First-principles data

SnGe5Se2Te4 [Cm], +2% uniaxial strain along [001] | LDA (remark: doubtful: the gap is so narrow that the bands may be inverted) | electron effective mass: 0.15 electron masses
In2AlGaMg2O8 [Pm], +1% uniaxial strain along [001] | SevenNet-l3i5 (machine-learned potential) | energy relative to the unstrained cell: 0.606 meV/atom | uniaxial stress, positive in tension: 1.648 GPa
trigonal selenium, biaxial ε∥ = -1.2%, (0001) plane | LDA | lowest optical phonon at the zone centre (negative if imaginary): 134.8 cm⁻¹
half-Heusler NiMnSb [F-43m], -1.2% uniaxial strain along [001] | TPSS | density of states within about 0.2 eV of the Fermi level: 0.236 states/eV per atom | mean Fermi velocity: 8.369 10⁵ m/s | spin polarisation near the Fermi level: 94.65 % | largest spin moment on one atom: 3.685 μB; vs observed: unstrained NiMnSb (F-43m): ordered moment 3.85 μB (for Mn, XMCD sum rules)
LiPtCd2 [#225] | PBEsol (remark: without LO-TO splitting) | highest zone-center phonon: 325 cm⁻¹
indium antimonide-IV [#63] | PBEsol | lattice constant a: 6.023 Å | lattice constant b: 6.236 Å | lattice constant c: 17.28 Å | density: 7.263 g/cm³ | mean distance to the nearest neighbour: 2.994 Å; vs observed: InSb (cubic, F-43m): density 5.78 g/cm³
ilmenite TiNiO3 [R-3] | MACE-MPA-0 (machine-learned potential) | volume: 10.4 Å³ per atom; vs observed: volume 10.11 Å³/atom (diffraction)
YAgOSe [R3m] | PBE | volume: 19.4 Å³ per atom
BST50 (BaSrTi2O6) [#123] | LDA | electron effective mass: 0.53 electron masses
Co [Fm-3m], +1% biaxial strain in the (110) plane | PBE | density: 8.898 g/cm³ | mean distance to the nearest neighbour: 2.469 Å | shortest distance from Co to its first shell of neighbours: 2.469 Å | longest distance from Co to its first shell of neighbours: 2.510 Å | strain normal to the (110) plane: -0.629 %; vs observed: unstrained Co (fcc, Fm-3m): density 8.8 g/cm³ (298 K)
TaNbO4 [#14], biaxial ε∥ = +1.2%, (100) plane | PBEsol | density of states within about 0.4 eV of the Fermi level: 0.426 states/eV per atom | energy relative to the unstrained cell: 3.713 meV/atom | mean in-plane stress, positive in tension: 4.821 GPa
Zr3Si3N8 [#146], biaxial ε∥ = -1.5%, (0001) plane | PBE | hole mass (harmonic mean over directions): 1.503 m_e
K2Na2OBr2 [#139] | PBE+D3(BJ) (remark: doubtful) | hole mass (harmonic mean over directions): 1.504 m_e
Pt2MnGa [#225], using the Ni2MnGa cell parameters | r2SCAN | magnetic moment: 1.03 μB per atom
SnGeSi2O8 [#5], biaxial ε∥ = +3%, (001) plane | PBE | energy relative to the unstrained cell: 3.594 meV/atom | mean in-plane stress, positive in tension: 1.166 GPa
ZrTa4C5 [#12], biaxial ε∥ = +2.4%, (001) plane | PET-OMat-S (machine-learned potential) | volume: 11.9 Å³ per atom
WGeSi [#107] | PBE | formation energy: -0.10 eV per atom
Ca2HfZrO6 [P4/mmm] | PBE | electron effective mass: 0.50 electron masses
AgSbSeTe [#156], biaxial ε∥ = +2%, (0001) plane | PBE | strain normal to the (0001) plane: -2.012 %
K6Cr2O7 [#14] | PBE+U | magnetic moment: 0.00 μB per atom
IrCo2Ni [P3m1], +1% uniaxial strain along [1-100] | PET-OMat-S (machine-learned potential) | volume: 12.1 Å³ per atom
Mo5Ag2 [Fmmm], -0.75% biaxial strain in the (001) plane | r2SCAN | volume: 15.9 Å³ per atom
Sr2AlTaO6 [P4/mmm] | PBEsol | volume: 12.0 Å³ per atom
MnZnS2 [P-3m1] | PBEsol (remark: not the ground state) | largest spin moment on one atom: 4.052 μB